Computed values

We ran PBE on ErWB2 in Pnma and found that its volume is 13.0 Å³ per atom.

We ran HSE06 on rhombohedral Sr3Ni2O6 in R-3c, No. 167 and found that its volume is 12.7 Å³ per atom.

We ran r2SCAN on orthorhombic TcCoSi in Pnma, No. 62 and found that its volume is 12.0 Å³ per atom.

When K2NiMnCl6 in P4/mmm is calculated with r2SCAN+U+rVV10, the volume is 23.4 Å³ per atom.

We ran r2SCAN+D4 on triclinic PaXeF9 in P-1, No. 2 and found that its volume is 16.1 Å³ per atom.

When hexagonal KMn(CO3)F in P-6c2, No. 188 is calculated with r2SCAN, the volume is 13.7 Å³ per atom.

When tetragonal CaTiF4 in I4_1/amd, No. 141 is calculated with r2SCAN+U, the volume is 12.4 Å³ per atom.

We ran r2SCAN+rVV10 on monoclinic NbO2 in P2_1/c, No. 14 and found that its volume is 10.8 Å³ per atom. Experimentally, NbO2 (I41/a) has a volume of 11.71 Å³/atom (diffraction).

When orthorhombic MnCuAs in Amm2, No. 38 is calculated with r2SCAN, the volume is 16.6 Å³ per atom.

When hexagonal Sc2OsAl3 in P6_3/mmc, No. 194 (spin polarisation off) is calculated with r2SCAN, the volume is 17.1 Å³ per atom.

We ran r2SCAN on orthorhombic TlCa2LuO5 in Cmc2_1, No. 36 and found that its volume is 13.8 Å³ per atom.

When triclinic KWSbO6 in P1, No. 1 is calculated with r2SCAN, the volume is 13.7 Å³ per atom.

When CuAl2-type Ta2Ni in I4/mcm, No. 140 is calculated with PBE, the volume is 15.7 Å³ per atom. In experiments on it, the volume is 15.69 Å³/atom (diffraction).

We ran r2SCAN on orthorhombic BaBe2Se3 in Cmcm, No. 63 and found that its volume is 23.1 Å³ per atom.

When rhombohedral NaTlS in R-3m, No. 166 is calculated with r2SCAN+rVV10, the volume is 27.0 Å³ per atom.

When triclinic Li3MnFe4O8 in P1, No. 1 is calculated with r2SCAN, the volume is 11.2 Å³ per atom.

When orthorhombic Ba2TiO4 in Fddd, No. 70 is calculated with r2SCAN, the volume is 18.9 Å³ per atom. When Ba2TiO4 (P21/c) is measured, the volume is 17.65 Å³/atom (diffraction).

We ran PBE on Mn3Pd11 in Cmmm and found that its volume is 15.1 Å³ per atom.

We ran r2SCAN on YScPt2 in P63/mmc and found that its volume is 20.3 Å³ per atom.

When trigonal BaCa2 in P-3m1, No. 164 is calculated with r2SCAN+rVV10, the volume is 48.5 Å³ per atom.

We ran r2SCAN on VPN3 in C2/c and found that its volume is 9.5 Å³ per atom.

We ran r2SCAN+D4 on monoclinic H2IClO5 in Cm, No. 8 and found that its volume is 14.8 Å³ per atom.

When tetragonal Sr2MnO4F2·H2O in P-42_1m, No. 113 is calculated with r2SCAN+U, the volume is 12.8 Å³ per atom.

We ran PBE on orthorhombic Ca2AuN in Cmcm, No. 63 and found that its volume is 20.1 Å³ per atom. When it is measured, the volume is 19.89 Å³/atom (diffraction).

When tetragonal CsRh2P2 in I4/mmm, No. 139 is calculated with PBE, the volume is 22.7 Å³ per atom.

We ran r2SCAN on orthorhombic CsRbKTe3 in Amm2, No. 38 and found that its volume is 48.7 Å³ per atom.

When rhombohedral NaScS2 in R-3m, No. 166 is calculated with r2SCAN+rVV10, the volume is 19.8 Å³ per atom.

When Cu7Rh2O8 in C2/m is calculated with r2SCAN, the volume is 12.5 Å³ per atom.

We ran r2SCAN+D4 on monoclinic ScZr2Cl3 in C2/m, No. 12 and found that its volume is 22.9 Å³ per atom.

We ran r2SCAN+rVV10 on orthorhombic ordered BaTe0.5S1.5 in Pmc2_1, No. 26 and found that its volume is 29.9 Å³ per atom.

We ran r2SCAN on tetragonal Ta4W3Ge in I4/mcm, No. 140 and found that its volume is 16.9 Å³ per atom.

We ran r2SCAN+rVV10 on MgHSI in P63mc and found that its volume is 22.7 Å³ per atom.